DFT results

A (001) slab of Br2Er2O5Ra3 (#139) was studied in r2SCAN (remark: 4f levels left out), where its semi-local DFT electron affinity (EA) equals 1.60 eV and its semi-local DFT ionization potential (IP) equals 6.10 eV.

BiInPd6 (#123) was studied in r2SCAN, where its mass density equals 12.04 g/cm³, its signed distance to the hull of all other phases (positive above) equals -12 meV/atom, its crystal binding energy relative to isolated atoms equals 4.04 eV/atom and its total density of states (TDOS) at EF equals 0.16 per eV per atom.

Within HSE06, CaGe(PO4)2 (C2/c) is found to have a computed bandgap of 6.44 eV.

Ni8TiSn7(BO3)16 (R-3) was studied in r2SCANh, where its r2SCANh band gap equals 3.80 eV.

CdThMo3O12 (P63/m) was studied in r2SCAN, where its bulk modulus equals 37 GPa.

CeO4Sr2 (#55) was studied in HSE06, where its computed Eg^dir equals 4.38 eV, its computed SOC-corrected band gap equals 4.15 eV, its mass density equals 5.55 g/cm³ and its signed distance to the hull of all other phases (positive above) equals -36 meV/atom.

Within r2SCAN, Rh3Sm (#194) is found to have a formation enthalpy of -0.58 eV/atom.

Within r2SCAN, the (10-10) surface of Sm3AgSiS7 (P63) is found to have a H2 adsorption energy ΔE_ads in the molecular state from r2SCAN of -0.18 eV.

SbAs3Te6 (Cm) was studied in r2SCAN+rVV10, where its mass density equals 6.07 g/cm³, its signed distance to the hull of all other phases (positive above) equals 12 meV/atom and its crystal binding energy relative to isolated atoms equals 2.73 eV/atom.

AlHgInS4 (#82) was studied in r2SCAN+rVV10, where its V/N equals 24.2 Å³ per atom.

Within r2SCAN, As2Ni4Sc (#136) is found to have a mass density of 7.75 g/cm³, a signed distance to the hull of all other phases (positive above) of -20 meV/atom, a crystal binding energy relative to isolated atoms of 4.66 eV/atom and a total density of states (TDOS) at EF of 0.62 per eV per atom.

Within r2SCANh, ordered Ag2CdSiSe0.25S3.75 (#8) is found to have a computed SOC-corrected band gap of 1.94 eV, a mass density of 4.59 g/cm³ and a signed distance to the hull of all other phases (positive above) of 18 meV/atom.

Ga16Hf6Pd7 (#225) was studied in r2SCAN, where its mass density equals 10.34 g/cm³, its signed distance to the hull of all other phases (positive above) equals 52 meV/atom, its crystal binding energy relative to isolated atoms equals 4.43 eV/atom and its total density of states (TDOS) at EF equals 0.16 per eV per atom.

Within r2SCAN, GeMnTm (#189) is found to have a V/N of 19.1 Å³ per atom. In the lab, it shows a volume of 19.01 Å³/atom (diffraction).

Within r2SCAN, AgAlCr4Te8 (#216) is found to have a formation enthalpy of -0.46 eV/atom.

ILaS (#61) was studied in r2SCAN, where its computed bandgap equals 2.66 eV.